Crystal, Space group, System, Method, Result, lab value
2H-WSe2, P63/mmc, on the r2SCAN+rVV10 structure, "G₀W₀@r2SCAN, plus r2SCAN's shift by spin-orbit coupling", calculated band gap 1.39 eV, "band gap = 1.21 eV (indirect, bulk)"
covellite CuS, P63/mmc, -, RPBE, lattice constant a 3.853 Å; length of lattice vector c 16.732 Å, "a = 3.796, c = 16.36 Å (diffraction)"
SrGa2S4, No. 70, -, revPBE, atomic volume 25.2 Å³/atom, -
CsCdInTe3, No. 15, -, rVV10, atomic volume 41.5 Å³/atom, "volume = 39.58 Å³/atom (293 K, diffraction)"